Simulation summary

MoRu<sub>2</sub>(001) surface (C2/m) | r2SCAN meta-GGA | specific surface energy: 2.99 J/m2
Sr<sub>2</sub>Ga<sub>3</sub> (Cmcm) | r2SCAN meta-GGA | ΔE<sub>f</sub>: -0.55 eV per atom
MnNi<sub>6</sub>Al (Fm-3m) | r2SCAN meta-GGA (remark: not an altermagnet) | degree of spin polarisation of a current flowing in the best direction: 0.00 % | maximum altermagnetic spin splitting: 0.00 eV | avg. altermagnetic splitting ΔE<sub>avg</sub>: 0.000 eV
Ca<sub>3</sub>Al<sub>3</sub>N<sub>5</sub> (P-1) | r2SCAN meta-GGA | volume per atom: 13.2 Å³ per atom
Th<sub>2</sub>NiC (Cmcm) | r2SCAN meta-GGA | compression modulus: 111 GPa
Sc<sub>2</sub>In<sub>4</sub>O<sub>9</sub> (P-3c1) | r2SCAN meta-GGA | shear modulus G: 73 GPa | Young modulus: 192 GPa
rock salt YN | r2SCAN meta-GGA | volume per atom: 14.7 Å³ per atom [expt.: volume 14.50 Å³/atom (diffraction)]
Na<sub>3</sub>BiO<sub>3</sub> (I-43m) | r2SCAN meta-GGA | volume per atom: 15.8 Å³ per atom